Simulation summary

CaF2-type NiSi2, biaxially strained by -1% in the (001) plane | BLYP | V/N: 14.2 Å3/atom [expt.: unstrained NiSi2 (Fm-3m): volume 13.17 Å³/atom (diffraction)]
Ni7Pd [Fm-3m] | PBEsol | compression modulus: 222 GPa
ZrS2 [Pca2_1] | PBE | hole effective mass mh* harmonically averaged over directions: 0.421 m_0
PbSnSSe [R3m], biaxially strained by -1.6% in the (0001) plane | PBEsol | relative change in the (0001) interplanar spacing: 1.728 %
wurtzite InSb [P6_3mc] | AM05 | V/N: 35.4 Å3/atom [expt.: InSb (F-43m): volume 33.85 Å³/atom (diffraction)]
Ru3Co4Ni [Amm2] | rSCAN (remark: doubtful: it includes the strain energy of another functional's geometry) | formation energy: 0.15 eV per atom
FeCo2Sn3 [Cmmm], uniaxial [100] strain of +1% | PBEsol | cell length a: 5.305 Å | lattice constant b: 8.924 Å | lattice constant c: 4.229 Å | density ρ: 8.788 g cm⁻³ | average nearest-neighbor distance: 2.596 Å | shortest bond length from Fe to its first coordination sphere: 2.595 Å
Ti3Mo5N8 [Pmm2], +3% uniaxial strain along [001], other dimensions held | PBE | density of states within about 0.4 eV of the Fermi energy: 0.351 states/eV per atom | ΔE vs. the undeformed cell: 14.40 meV/atom | uniaxial normal stress (compression negative): 15.28 GPa
TaVO4 [P-42_1m], nonmagnetic calculation | r2SCAN+rVV10 (remark: doubtful: it includes the strain energy of another functional's geometry) | energy relative to the solution obtained from ferromagnetic initial spins: 993.6 meV per V atom
rock-salt ScN [Fm-3m], +2% biaxial strain in the (111) plane | PBEsol (remark: without LO-TO splitting) | highest optical phonon frequency at Γ: 281 1/cm [expt.: ScN (Fm-3m): highest zone-centre phonon 340.7 cm⁻¹ (film, spectroscopic ellipsometry)]
Li2PdI6 [I4/mmm], external pressure of 1 GPa | LDA | V/N: 30.9 Å3/atom
TaNb3Co8 [R3m], +3% biaxial strain in the (0001) plane | LDA | calculated energy band gap: 0.00 eV